Calculated properties

monoclinic Li4TiGeO6 (space group No. 15) by r²SCAN -> largest principal value of the r2SCAN BTE lattice thermal conductivity tensor at 300 K 5.07 W m⁻¹ K⁻¹, mean free path above which phonons carry half of the heat at 300 K (Boltzmann transport, r²SCAN) 17.1 nm, isotopically pure average lattice thermal conductivity at 300 K (r2SCAN, BTE) 4.22 W m⁻¹ K⁻¹, four-phonon scattering fraction for heat-carrying modes at 300 K from the Boltzmann transport equation with r2SCAN 16 %
stumpflite (PtSb) by PBEsol with the coupling to phonons -> Sommerfeld coefficient 3.51 mJ/(mol K²)
CaTiN2 (space group P4/nmm) by r²SCAN (remark: or more) -> largest principal value of the conduction-band effective mass tensor 50 m₀
beta-CuI (space group No. 164) by optB86b-vdW -> ρ 5.99 g cm⁻³, E_compound − E_competing phases 19 meV per atom [measured: CuI (F-43m): density = 5.63 g/cm³ (298 K)]
orthorhombic Ca(N3)2 (space group No. 70) by r²SCAN -> V/N 13.2 Å³/atom
orthorhombic ZrBeB (space group No. 71) by linear response in PBEsol -> dimensionless e-ph coupling constant 0.38
rhombohedral CsK2TbCl6 (space group No. 146) by GGA-PBEsol -> e33,max 0.23 C/m², maximum longitudinal piezoelectric strain coefficient 19.8 pC/N, maximum longitudinal piezoelectric voltage coefficient 299.7 mV m/N, maximum shear piezoelectric coefficient 21.0 pC/N, piezoelectric d coefficient for hydrostatic loading 11.8 pC/N, max. k_t² 4.8 %
rhombohedral PbInS2 (space group No. 166) by r²SCAN -> formation enthalpy -0.55 eV per atom
orthorhombic Cs2NiAs2 (space group No. 63) by r2SCAN+rVV10 -> net magnetic moment μ 0.00 μ_B/atom
behierite (TaBO4) by r²SCAN -> clamped-ion dielectric permittivity ε(∞) 4.78, lowest optical phonon frequency 162 cm⁻¹, highest zone-centre vibrational frequency including the LO shift 1164 cm⁻¹, width of the negative-permittivity region between 770 and 1250 cm⁻¹ 93 cm⁻¹
elpasolite Cs2NaYCl6 by r2SCAN+rVV10 -> V/N 30.1 Å³/atom [measured: volume = 30.97 Å³/atom (diffraction)]
berndtite (SnS2) (space group No. 164) by GW (G0W0@r2SCAN) -> computed band gap 2.58 eV [measured: band gap = 2.1 eV (berndtite)]
ScSCl (space group Pmmn), temperature: 600, doping: 21 by r2SCAN's bands with HSE06's correction to the gap (with spin-orbit coupling) -> computed band gap (+) or band overlap (−) with spin–orbit coupling 3.04 eV
Cs2TlBiF6 (space group I4/m) by HSE -> computed band gap 4.24 eV
cubic Sr2PdH6 (space group No. 225) by r²SCAN -> computed band gap 0.00 eV
CsLi(N3)2 (space group I-42d) by r²SCAN -> ρ 2.46 g cm⁻³, E_compound − E_competing phases 27 meV per atom, cohesive energy Ec 4.05 eV per atom